## L12 Pt3In [Pm-3m]
r²SCAN+SOC results
N(E) within ~0.4 eV of EF: 0.667 states/eV per atom

## AlCr [Pnma, orthorhombic]
MGGAC results
remark: doubtful
total magnetic moment per atom: 0.00 μB/atom

## Al3Cu2 [P-3m1, trigonal], Hf at the Cu position, site fraction 1/12
BLYP results
N(E) within ~0.4 eV of EF: 0.291 states/eV per atom

## Ga3Ir4V [C2/m, monoclinic], Cd at the Ga position (next to 8 Ir and 4 V), site fraction 1/12
DFT (r2SCAN) results
unit-cell parameter a: 5.717 Å
lattice parameter b: 5.715 Å
lattice constant c: 7.443 Å
mean dopant-site bond length (CN = 12): 2.759 Å
volume change per atom: 1.042 %

## InAl3P4 [R3m], neutral In-on-P antisite (site 1 of 4), 32-atom cell
HISS results
remark: doubtful
net spin magnetic moment per cell: 0.500 μB
largest atomic spin magnetic moment: 0.060 μB

## S3Ti [P21/m, monoclinic], Zn at the Ti position, site fraction 1/8
HSE06+D3(BJ) results
computed width of the largest electronic gap close to EF: 0.625 eV
computed energy separation between the highest filled and lowest empty states: 0.262 eV
experiment: undoped S3Ti (P21/m): band gap = 1.0 eV

## CoY2Zn [P4/mmm, tetragonal]
DFT (r2SCAN) results
remark: doubtful: it includes the strain energy of another functional's geometry
ΔEf: -0.27 eV per atom

## B1 AlN, Zn at the Al position, site fraction 1/16
DFT (r2SCAN) results
remark: doubtful
energy of substitution: 4.88 eV